Calculated properties

Compound, Space group, Theory, Result, lab value
GeSi₁₄Sn, P4̄2m, PBE, E_f 0.04 eV/atom, -
NaBiS2, R-3m, HSE06@PBE, "computed direct gap Eg,dir 2.236 eV", "NaBiS2 (alloy, Fm-3m): band gap 1.4 eV (nanostructure, optical absorption)"